hexagonal Ni2Ge (space group P6_3/mmc)
functional: PBEsol
N(E) within ~0.2 eV of EF: 0.618 states/eV per atom

rhombohedral CoZnTe2 (space group R3m), under uniaxial strain of -3% in the [1-100] direction
functional: PBE
N(E) within ~0.2 eV of EF: 0.485 states/eV per atom
mean Fermi velocity ⟨vF⟩: 3.864 10⁵ m/s
spin polarisation near the Fermi level: -5.66 %
maximum local spin moment: 1.693 μ_B

CuO (space group P42/mmc)
functional: r2SCAN
N(E) within ~0.2 eV of EF: 0.552 states/eV per atom
mean Fermi velocity ⟨vF⟩: 2.969 10⁵ m/s

monoclinic CoAu2Cu (space group C2/m)
functional: r2SCAN
N(E) within ~0.2 eV of EF: 0.484 states/eV per atom
mean Fermi velocity ⟨vF⟩: 4.885 10⁵ m/s
spin polarisation near the Fermi level: -48.13 %
maximum local spin moment: 2.061 μ_B

cubic Co (space group Fm-3m), -1.5% strain along the [110] axis, no transverse cell relaxation
functional: optB88-vdW
N(E) within ~0.2 eV of EF: 1.133 states/eV per atom
mean Fermi velocity ⟨vF⟩: 3.740 10⁵ m/s
spin polarisation near the Fermi level: -71.82 %
maximum local spin moment: 1.587 μ_B
experiment: Co (cubic close-packed (fcc), nanocrystalline, Fm-3m): ordered moment = 1.8 μB (film, 21.6 nm, for Co, 300 K, SQUID magnetometry)

rhombohedral KNdTe2 (space group R-3m)
functional: WC
N(E) within ~0.2 eV of EF: 3.986 states/eV per atom
mean Fermi velocity ⟨vF⟩: 0.264 10⁵ m/s
spin polarisation near the Fermi level: 100 %
maximum local spin moment: 3.207 μ_B

WNbSi2 (space group Immm)
functional: PBEsol
N(E) within ~0.2 eV of EF: 0.554 states/eV per atom
mean Fermi velocity ⟨vF⟩: 6.829 10⁵ m/s
modulus of rigidity (Hill average): 78.38 GPa
Young's modulus (Voigt–Reuss–Hill average): 208.4 GPa
Poisson's ratio (Voigt–Reuss–Hill average): 0.329
aggregate compressional wave velocity VP: 5.744 km/s

tetragonal Fe5Co4Ni (space group P4/mmm)
functional: PBE
remark: doubtful
N(E) within ~0.2 eV of EF: 0.948 states/eV per atom

tetragonal Ag2ZnPbS4 (space group I-42m), biaxially strained by -1.2% in the (100) plane
functional: PBEsol
remark: doubtful
N(E) within ~0.2 eV of EF: 0.276 states/eV per atom

trigonal Zr2MoN3 (space group P-3m1)
functional: r²SCAN+rVV10
N(E) within ~0.2 eV of EF: 0.475 states/eV per atom

tetragonal ReMoO6 (space group P4/mmm)
functional: r2SCAN
N(E) within ~0.2 eV of EF: 0.156 states/eV per atom

tetragonal MnCo7 (space group P4/mmm)
functional: r²SCAN+rVV10
N(E) within ~0.2 eV of EF: 0.863 states/eV per atom
spin polarisation near the Fermi level: -67.44 %
maximum local spin moment: 3.208 μ_B

rhombohedral AgCrSeTe (space group R3m), pressure: 8 GPa
functional: LDA
N(E) within ~0.2 eV of EF: 0.555 states/eV per atom
mean Fermi velocity ⟨vF⟩: 2.756 10⁵ m/s
spin polarisation near the Fermi level: 23.51 %
maximum local spin moment: 2.544 μ_B

cubic Ce3Ga (space group Pm-3m), pressure: 1 GPa
functional: PBE
N(E) within ~0.2 eV of EF: 2.891 states/eV per atom
mean Fermi velocity ⟨vF⟩: 1.220 10⁵ m/s

1T-TaS2 (space group P-3m1)
functional: LDA
N(E) within ~0.2 eV of EF: 0.448 states/eV per atom
mean Fermi velocity ⟨vF⟩: 5.811 10⁵ m/s
modulus of rigidity (Hill average): 46.45 GPa
Young's modulus (Voigt–Reuss–Hill average): 111.1 GPa
C11: 195.2 GPa
C12: 36.46 GPa

orthorhombic Ti2NbVN4 (space group Pmmm), (001) biaxial strain, ε∥ = -3%, ε⊥ = 0
functional: r2SCAN
N(E) within ~0.2 eV of EF: 0.514 states/eV per atom
total energy per atom referenced to zero strain: 43.34 meV atom⁻¹
average of the two in-plane principal stresses (tension taken as positive): -25.34 GPa

trigonal Hf4Cr2BN (space group P-3m1)
functional: PBEsol
N(E) within ~0.2 eV of EF: 0.869 states/eV per atom
spin polarisation near the Fermi level: 5.18 %
maximum local spin moment: 2.399 μ_B

monoclinic Au5Ag (space group P2/m), biaxially strained by +2.4% in the (001) plane
functional: PBE
N(E) within ~0.2 eV of EF: 0.259 states/eV per atom
average of the two in-plane principal stresses (tension taken as positive): 2.687 GPa

rhombohedral Ni3Cu3Sn2 (space group R-3m), pressure: 4 GPa
functional: PBE
N(E) within ~0.2 eV of EF: 0.417 states/eV per atom

rhombohedral TaCu (space group R-3m)
functional: LDA
N(E) within ~0.2 eV of EF: 0.765 states/eV per atom

orthorhombic Fe3Pd5 (space group Pmm2)
functional: PBE+D2
N(E) within ~0.2 eV of EF: 0.803 states/eV per atom
spin polarisation near the Fermi level: -63.80 %
maximum local spin moment: 3.113 μ_B

Mg4CePtAg2 (space group R-3m)
functional: PBEsol
remark: doubtful
N(E) within ~0.2 eV of EF: 1.565 states/eV per atom

monoclinic AlW2Mo3 (space group Pm), biaxially strained by -1% in the (100) plane
functional: r2SCAN
N(E) within ~0.2 eV of EF: 0.488 states/eV per atom
total energy per atom referenced to zero strain: 4.692 meV atom⁻¹
average of the two in-plane principal stresses (tension taken as positive): -4.750 GPa

orthorhombic Pt4Pd2Si3 (space group Amm2)
functional: rev-vdW-DF2
N(E) within ~0.2 eV of EF: 0.232 states/eV per atom